DFT results

r2SCAN predicts that tetragonal KFeS<sub>2</sub> (potassium iron disulfide) (I-42d, no. 122) has a mean atomic volume of 25.4 Å³/atom. In experiments on KFeS2 (C2/c), the volume is 24.80 Å³/atom (diffraction). r²SCAN+rVV10 gives SrSnS2 (P41212) a mean atomic volume of 26.2 Å³/atom.